## TiSiO4 (space group Ima2), at 3 GPa
DFT (PBEsol) results
remark: doubtful
average electron effective mass: 6.79 m₀

## ZnTe (space group F-43m)
DFT (r2SCAN) results
atomic volume: 28.5 Å3/atom
lab value: volume = 28.22 Å³/atom (diffraction)

## PtPd5Ge2Si (space group #6), [100] axis strained uniaxially by -1%
DFT (PBE) results
longest Si–neighbour distance in the first coordination sphere: 2.639 angstrom
mean strain normal to the load axis: 0.468 %

## MoReTe4 (space group #187), under 3 GPa
DFT (PBE) results
DOS within ~0.2 eV of EF: 0.586 states/eV per atom
spin polarization near the Fermi level: 22.71 %

## BiSbI (space group #8)
PET-OMAD-S+D3(BJ) (machine-learned potential) results
ΔHf: -0.29 eV/atom

## AgLi2CuS2 (space group #187), under 8 GPa
DFT (PBEsol) results
atomic volume: 13.7 Å3/atom

## WMo3S8 (space group #25), biaxial ε∥ = -2%, (010) plane
MACE-MPA-0+D3(BJ) (machine-learned potential) results
atomic volume: 17.3 Å3/atom

## hydrophilite (CaCl2)
optB88-vdW results
computed energy gap: 5.39 eV
lab value: band gap = 10.5 eV (single crystal, XPS and quantum yield)

## NiCu2Zn (space group #123)
DFT (PBE) results
product of resistivity and electron mean free path in the ab plane: 9.913 10⁻¹⁶ Ω m²
product of resistivity and electron mean free path along the c direction: 19.25 10⁻¹⁶ Ω m²

## NaMg4LaAs4 (space group #10)
BLYP+D3 results
atomic volume: 23.7 Å3/atom

## ZnMn3O7 (space group #148), biaxial ε∥ = +2%, (0001) plane
DFT (PBE) results
magnetic moment per atom: 0.82 μB per atom

## Zn2Ga2S5 (space group #164)
MACE-MPA-0 (machine-learned potential) results
remark: doubtful: it includes the strain energy of another functional's geometry
ΔHf: -0.51 eV/atom

## Hf3TiC2N2 (space group #99)
MACE-MPA-0 (machine-learned potential) results
ΔHf: -1.42 eV/atom

## Sc2O3 (space group #167)
DFT (PBEsol) results
lowest zone-center optical phonon frequency (negative if imaginary): 205.5 1/cm
average ε∞: 4.827
mean long-wavelength refractive index: 2.197
birefringence n∥ − n⊥ relative to the optic axis: -0.085
lab value: Sc2O3 (Ia-3): electronic permittivity = 4 (from n squared); Sc2O3 (cubic, Ia-3): refractive index = 1.964

## LiNbO3-type InFeO3, biaxial ε∥ = -1%, (11-20) plane
DFT (r2SCAN) results
remark: not the ground state
highest spin magnetic moment among all atomic sites: 4.146 μB
strain-induced change in total energy: 2.117 meV atom⁻¹
average in-plane stress (tensile positive): -2.720 GPa

## CaSc2Si2 (space group #99)
DFT (PBEsol) results
cell length a: 4.786 angstrom
lattice parameter c: 6.326 angstrom
density: 2.134 g cm⁻³
⟨dNN⟩: 2.671 angstrom

## InSbSe3, sheet
DFT (PBEsol) results
remark: without LO-TO splitting
highest Γ-point phonon frequency: 207 1/cm

## Pt4ZrSe10 (space group P-3m1)
LAK results
DOS within ~0.4 eV of EF: 0.139 states/eV per atom

## Cd2SSe (space group #156), [11-20] axis strained uniaxially by +1%
DFT (PBEsol) results
cell length a: 4.200 angstrom
lattice parameter c: 13.69 angstrom
density: 5.294 g cm⁻³
⟨dNN⟩: 2.558 angstrom
smallest first-neighbour distance of sulfur: 2.522 angstrom
longest S–neighbour distance in the first coordination sphere: 2.549 angstrom

## HfVO4 (space group #123), under 6 GPa
DFT (PBEsol) results
DOS within ~0.2 eV of EF: 0.344 states/eV per atom
spin polarization near the Fermi level: 100 %
highest spin magnetic moment among all atomic sites: 1.070 μB

## RuWCrN3 (space group P3m1)
MACE-MPA-0 (machine-learned potential) results
lowest zone-center optical phonon frequency (negative if imaginary): -31.38 1/cm

## defect chalcopyrite CdGa2Se4 (space group I-4), +1.5% biaxial strain in the (110) plane
DFT (PBE) results
reciprocal of the direction-averaged inverse hole effective mass: 0.325 m₀
strain-induced change in total energy: 2.190 meV atom⁻¹
average in-plane stress (tensile positive): 0.979 GPa

## TaCoAl2 (space group #69), [010] axis strained uniaxially by +1.6%
DFT (PBEsol) results
DOS within ~0.4 eV of EF: 0.921 states/eV per atom
highest spin magnetic moment among all atomic sites: 1.035 μB
strain-induced change in total energy: 2.412 meV atom⁻¹
longitudinal stress in uniaxial tension (+) or compression (−): 3.188 GPa

## Ti2Cd (space group I4/mmm)
DFT (r2SCAN) results
DOS within ~0.2 eV of EF: 0.569 states/eV per atom